- LuInPbCl6 (P312): r2SCAN0 calculated band-gap energy 5.61 eV
- C12H10P2Te2 (P1), at 2 GPa: LMBJ calculated band-gap energy 0.88 eV
- Ir4HgGa3 (P4/mmm): DFT-PBEsol calculated band-gap energy 0.00 eV
- Nb$_{8}$Pt (No. 69): DFT-HSE06 calculated band-gap energy 0.00 eV
- YGaSnSi (No. 123), +2% biaxial strain in the (110) plane: DFT-HSE06 calculated band-gap energy 0.00 eV
- Nb$_{6}$MoPd (No. 65): TPSS calculated band-gap energy 0.00 eV
- C$_{12}$H$_{12}$Br$_{4}$CuN$_{2}$ (No. 2), +0.8% biaxial strain in the (100) plane: HSE06+D3(BJ) (remark: doubtful: a missing or small moment may come from starting with too little spin, or none) calculated band-gap energy 0.00 eV
- Mn$_{6}$NO (No. 148): DFT (LDA) (remark: not the ground state; doubtful) calculated band-gap energy 0.00 eV
- AuCl$_{3}$ (No. 14), +1% biaxial strain in the (001) plane: evGW@r2SCAN calculated band-gap energy 4.50 eV
- LiFeHfTiO$_{6}$ (No. 146): HSEsol calculated band-gap energy 3.64 eV
- Rb5CuAs2 (R-3m): HSE12s calculated band-gap energy 1.08 eV
- In$_{2}$AlPAs$_{2}$ (No. 6), -1% uniaxial strain along [001]: DFT-HSE06 calculated band-gap energy 1.17 eV
- MgZrSc5Sn (Amm2): DFT-HSE06 calculated band-gap energy 0.00 eV
- NiGe4 (P3121), -1% biaxial strain in the (0001) plane: PBEsol+DMFT calculated band-gap energy 0.00 eV
- BaZnCu$_{2}$P$_{2}$ (No. 164): DFT-HSE06 (remark: doubtful) calculated band-gap energy 0.24 eV
- Co$_{3}$Ni (No. 194), -2.4% uniaxial strain along [1-100]: OFR2 calculated band-gap energy 0.00 eV
- C$_{4}$H$_{8}$N$_{10}$O$_{8}$ (No. 2), -1.6% biaxial strain in the (010) plane: HSE06+D3(BJ) calculated band-gap energy 3.68 eV
- wurtzite-stannite MgCu$_{2}$SiS$_{4}$, +0.5% biaxial strain in the (001) plane: mBJ calculated band-gap energy 2.43 eV [experiment: unstrained MgCu2SiS4 (orthorhombic, Pmn21): band gap = 3.2 eV]
- BaPd$_{2}$S$_{4}$ (No. 11), -1.6% biaxial strain in the (001) plane: evGW0@PBEsol calculated band-gap energy 1.55 eV
- Pd$_{2}$Pt$_{7}$AuAg (No. 8), +0.5% biaxial strain in the (010) plane: r2SCAN-L calculated band-gap energy 0.00 eV
- CdNb$_{2}$O$_{6}$ (No. 60): DFT-HSE06 calculated band-gap energy 5.19 eV
- InGaS$_{3}$ (No. 160): vdW-DF2 calculated band-gap energy 0.36 eV [experiment: InGaS3 (P61): band gap = 2.73 eV (imaging spectroscopic ellipsometry)]
- SnAl$_{2}$GeP$_{4}$ (No. 42): DFT-HSE06 calculated band-gap energy 0.00 eV
- GeSiC (No. 46), at 3 GPa: WC calculated band-gap energy 0.00 eV
- C$_{18}$H$_{12}$N$_{6}$NiS$_{4}$ (No. 2): r2SCAN+rVV10 calculated band-gap energy 1.15 eV
- SnSeTe (I212121): DFT-HSE06 calculated band-gap energy 1.92 eV
- SrPb2SnTe3S (Pm), -2% uniaxial strain along [100]: HLE17 calculated band-gap energy 1.24 eV
- La2FeIr4Si3 (P-4m2): DFT-r2SCAN (remark: not the ground state) calculated band-gap energy 0.00 eV
- LuV$_{2}$ (No. 191): HSE12s calculated band-gap energy 0.00 eV
- InAl$_{3}$N$_{3}$As (No. 8), on the lattice of InAl3N3P: WC calculated band-gap energy 0.00 eV
- In3B2NAs4 (Imm2): DFT-HSE06 calculated band-gap energy 0.00 eV
- CoAu$_{2}$SnIn (No. 156), spins alternating (0001) planes: DFT-PBEsol calculated band-gap energy 0.00 eV